## lanthanum indium aluminum germanide LaInAlGe₂ in P3m1, No. 156
PBEsol results
remark: without LO-TO splitting
maximum zone-center phonon frequency (no LO-TO splitting): 238 cm^-1

## CsRbHfCl6 in F-43m
SG4 results
remark: doubtful
hole effective mass (harmonic mean over directions): 1.947 mₑ

## hcp Ru, +3% strain applied along the [112̄0] axis
vdW-DF3-opt2 results
volume per atom: 13.7 Å^3/atom
expt.: unstrained Ru (P63/mmc): volume = 13.55 Å³/atom (diffraction)

## titanium rhodium germanide TiRhGe in P6̄2m, No. 189
PBEsol results
softest optical mode frequency at q = 0 (negative if unstable): -35.02 cm^-1

## kesterite-type ZnCu₂GeTe₄, -2% strain applied along the [100] axis
r2SCAN results
volume per atom: 27.0 Å^3/atom

## GaAlBAs3 in P3m1
PBEsol results
K0: 82 GPa

## TaScSrBaO₆ in Cm, No. 8
r2SCAN results
E_f: -3.49 eV atom⁻¹

## Hg₂Cd₂SeSTe₂ in Pm, No. 6
r2SCAN results
mass density: 6.590 g/cm3
mean nearest-neighbour (NN) spacing: 2.663 angstrom
a-axis lattice constant: 6.257 angstrom
b: 4.471 angstrom
c-axis length: 8.937 angstrom
angle between the a and c axes of the conventional cell: 90.14 °

## trirutile-type Bi₂MgO₆, biaxial ε∥ = -0.5%, (001) plane
r2SCAN results
remark: without LO-TO splitting
maximum zone-center phonon frequency (no LO-TO splitting): 681 cm^-1

## Mg-Rh compound MgRh₅ in P6̄2m, No. 189, biaxial ε∥ = +2%, (0001) plane
HSE03 results
volume per atom: 14.3 Å^3/atom

## WRu3Al2 in P4/mmm
HSE06 results
second-order elastic constant C33: 437.2 GPa
second-order elastic constant C44: 132.1 GPa
Voigt-Reuss-Hill Poisson ratio ν_VRH: 0.278
longitudinal wave speed cL in a polycrystal: 6.212 km/s
vt (polycrystal): 3.447 km/s
θD^el: 477.8 K

## CuPS₃ in P4₂/mnm, No. 136
HSE06 results
calculated energy gap: 2.35 eV
expt.: band gap = 2.2 eV (298 K, UV-vis diffuse reflectance)

## scandium indium aluminum nitride ScIn₂AlN₄ in Amm2, No. 38
PBEsol results
θD^el: 455.8 K

## rubidium bismuth indium chloride RbBiIn₂Cl₆ in R3, No. 146
r2SCAN results
remark: doubtful: it relaxed to a cell whose proportions differ from the given one's by over 8%
calculated minimum vertical band gap: 3.159 eV

## CaGeIn₄Se₈ in R3m, No. 160
SevenNet-0 (machine-learned potential) results
remark: without LO-TO splitting
maximum zone-center phonon frequency (no LO-TO splitting): 240 cm^-1

## hafnium titanium nitride HfTi₂N₂ in Immm, No. 71, at 10 GPa
r2SCAN results
volume per atom: 11.8 Å^3/atom